Computed values

Within DFT (PBEsol), alpha-NbPd<sub>3</sub> is found to have a mean density of states in a window of roughly ±0.2 eV centred on E<sub>F</sub> of 0.465 states/eV per atom, an average Fermi velocity of 4.591 10⁵ m/s, a direction-averaged Drude plasma frequency of 4.476 eV, a basal-plane Drude plasma energy ħω_p of 4.823 eV, an ω<sub>p</sub> ∥ c of 3.686 eV and a ρ<sub>0λ</sub> averaged over transport directions of 13.13 10⁻¹⁶ Ω m².
Within DFT (PBEsol), Nb3Ir (Pm-3n) is found to have a mean atomic volume of 16.7 Å³/atom. In experiments on it, the volume is 16.92 Å³/atom (diffraction).